Computed values

Hf3Fe2Si3 [Cmcm]; DFT-r2SCAN; volume 15.5 Å³ per atom
S2 Tl1 Yb1 [R-3m]; DFT-r2SCAN; E_form -1.51 eV per atom
Mg4Fe3O7 [R-3m]; r²SCAN+rVV10; E_form -2.27 eV per atom
Ag1 Co1 F5 [C2/c]; DFT-r2SCAN; volumetric mass density 4.60 g/cm³; cohesive energy E_c 3.52 eV per atom
Ti6BiSb [F4132]; DFT-PBE; volume 18.3 Å³ per atom
Fe1 Ge1 Mn2 [P4/mmm]; DFT (LDA); magnetisation with non-collinear order allowed 1.18 T; stabilisation of the most favourable collinear or non-collinear magnetic structure with respect to FM 26 meV per magnetic atom
Mn1 O5 Se2 [C2/c]; r²SCAN+U+rVV10; volumetric mass density 4.40 g/cm³; vs experiment: Mn1 O5 Se2 (ZnSe2O5 type, Pbcn): density 4.2 g/cm³ (single crystal)
Tl2MnTeO6 [P-31c]; r²SCAN+rVV10; E_form -1.39 eV per atom
Ge1 Te1 [P2_13]; r²SCAN+D4; volume 28.3 Å³ per atom; vs experiment: Ge1 Te1 (Fm-3m): volume 27.16 Å³/atom (diffraction)
Ca2 Cl1 Mn1 O3 [P4/nmm]; DFT-r2SCAN; magnetization M 0.00 Bohr magnetons per atom
Pd1 Pt2 Y1 [P4/mmm]; DFT-r2SCAN; E_form -1.01 eV per atom
Am1 B1 N1 Ni1 [P4/nmm]; DFT-r2SCAN; volume 12.0 Å³ per atom